compound	symmetry	case	lab value	functional	remark	result
tetragonal Pb2CdSnS4	#139	-	-	r2SCAN meta-GGA	-	DOS near EF (about ±0.4 eV) 0.053 states/eV per atom; total energy with respect to the P4mm-ordered phase 1.446 meV atom⁻¹
trigonal BaFeSbO6	#149	no spin	-	WC	doubtful: it includes the strain energy of another functional's geometry	energy difference E − E(FM start) 988.7 meV per Fe atom
orthorhombic In3Al4As6Sb	#44	-	-	TASK	-	calculated energy gap 1.39 eV
trigonal Hf4SnS8Te2	#156	-	-	rVV10	-	calculated density 6.041 g/cm³; average nearest-neighbor distance ⟨dNN⟩ 2.637 Å; lattice constant a 3.722 Å; c-axis length 30.80 Å; mean Sn-site bond distance (CN = 3) 2.621 Å
hcp iron	-	+2% uniaxial strain along [1-100]	unstrained Fe (Im-3m): volume = 11.76 Å³/atom (298 K, diffraction)	EAM (force field)	-	cell volume per atom 12.4 Å3/atom
monoclinic NbMo2Te6	#12	-	-	HSE06 hybrid DFT	doubtful	DOS near EF (about ±0.2 eV) 0.175 states/eV per atom
monoclinic Cu2HgSiSeS2Te	#8	-	-	r²SCAN+D3(BJ)+SOC	doubtful	conduction-band effective mass 0.24 m0
orthorhombic vanadium monoselenide (VSe)	#63	-	-	DFT (PBEsol)	doubtful: the gap is so narrow that the bands may be inverted	hole conductivity effective mass (directional harmonic mean) 0.347 m0
Y2Ir6B	Fm-3m	-	-	HSE06 hybrid DFT	-	calculated energy gap 0.00 eV
orthorhombic Cr3Cu	#65	-	-	MS-PBEl	doubtful: it includes the strain energy of another functional's geometry	formation energy from the elements 0.27 eV atom⁻¹
Au3Pd	I4/mmm	-	-	r2SCAN meta-GGA	-	DOS near EF (about ±0.2 eV) 0.299 states/eV per atom; average Fermi velocity 9.883 10⁵ m/s; G_VRH 26.55 GPa; aggregate Young's modulus Y (VRH) 75.50 GPa; elastic tensor component C11 186.4 GPa; elastic tensor component C12 134.9 GPa
tetragonal PbGeAs2	#122	-	-	r2SCAN meta-GGA	-	cell volume per atom 26.6 Å3/atom
orthorhombic hafnium triselenide (HfSe3)	#63	at 1 GPa	-	DFT-LDA	-	DOS near EF (about ±0.2 eV) 0.104 states/eV per atom
In3Ga4AlAs8	Pm	-	-	DFT-LDA	doubtful: it includes the strain energy of another functional's geometry	formation energy from the elements -0.25 eV atom⁻¹
tetragonal KSrBi	#129	-	-	PET-OMAD-S+D3(BJ) (machine-learned potential)	-	bulk modulus 16 GPa
tetragonal Al2CS	#122	-	-	DFT (PBEsol)	-	bulk modulus 117 GPa